First-principles data

Formula  Symmetry  System  Functional  Remark  Result  observed
molybdenum mononitride  P6$_3$/mmc  -  PBEsol  -  density of states within about 0.2 eV of the Fermi energy 0.375 states/eV per atom; ΔE relative to the WC-type structure -89.78 meV per atom  -
rock-salt indium nitride  Fm-3m  -  AM05  -  bulk elastic modulus 174 GPa  bulk modulus 170 GPa (rocksalt)
In$_2$Ga$_3$P$_5$  R3m  -  PBEsol  -  electron band mass 0.11 m_0  -
TaInPBr  -  freestanding sheet, cell parameters taken from TaInPI  LDA  doubtful  conduction band minimum below the vacuum level 3.89 eV  -
hedenbergite (CaFeSi$_2$O$_6$)  -  spin-restricted  PBEsol  -  calculated direct band gap 0.808 eV  -
HfNb$_2$V$_3$N$_6$  P3m1  +2% uniaxial strain parallel to [11-20]  SevenNet-0 (machine-learned potential)  -  strain energy E$_s$ -14.03 meV per atom; uniaxial stress (+ tensile, − compressive) 3.447 GPa  -
Pt$_3$Fe  C2/m  -  PET-OMat-S (machine-learned potential)  not the ground state  enthalpy of formation -0.15 eV atom⁻¹  Pt3Fe (Pm-3m): formation enthalpy -82.6 kJ/mol (give or take 0.024)
ZnV2O6  C2  +2.4% biaxial strain in the (001) plane, other dimensions held  r²SCAN  doubtful: this method may have relaxed the cell to another structure than the given one  calculated direct band gap 2.759 eV  unstrained ZnV2O6 (C2/m): smallest direct gap 2.6 eV (powder, diffuse reflectance)
HfSi$_5$N$_8$  I-4  -  AM05  doubtful  harmonic mean of the directional hole effective masses 2.012 m_0  -
Ge$_6$TeSe$_5$  Cm  +2.4% uniaxial strain parallel to [001]  mBJ  -  calculated band gap 0.41 eV  -
HgPtAs  P4/nmm  under 1.5 GPa pressure  PET-OMAD-S (machine-learned potential)  -  V/N 18.2 A^3/atom  -
PI3  P63  -  PET-OMat-S+D3(BJ) (machine-learned potential)  without LO-TO splitting  top zone-centre optical mode 294 1/cm  -